Calculations on Hg₄AuAgZr₂ (space group Amm2) with SOGGA yield a calculated band-gap energy of 0.00 eV.
With r2SCAN meta-GGA, we obtain for Bi₂Si₃O₉ (space group P6₃/m) (biaxial ε∥ = +1.5%, (101̄0) plane) a calculated band-gap energy of 4.25 eV.
With HSE06 hybrid DFT, we obtain for Bi₂LuY (space group P4/mmm) a calculated band-gap energy of 0.00 eV.
Calculations on C₆H₂Br₂N₂O (space group P2₁2₁2₁) with r2SCAN+D3(BJ) yield a calculated band-gap energy of 2.05 eV.
With HSE06+D3, we obtain for N (elemental nitrogen) (space group P6₃/mmc) a calculated band-gap energy of 9.24 eV. As measured, N2 (Pa-3) has an optical gap of 8.5 eV (film, 6 K, VUV absorption).
Calculations on BiInCs₂I₆ (space group Fm3̄m) (biaxial ε∥ = -1.5%, (111) plane) with r2SCAN meta-GGA yield a calculated band-gap energy of 0.45 eV.
With r2SCAN meta-GGA, we obtain for RuAg7 (space group I4/mmm) a calculated band-gap energy of 0.00 eV.
Calculations on Pb5BeS3Se3 (space group P3m1) (on the lattice of Hg5BeS3Se3) with SCAN yield a calculated band-gap energy of 0.68 eV.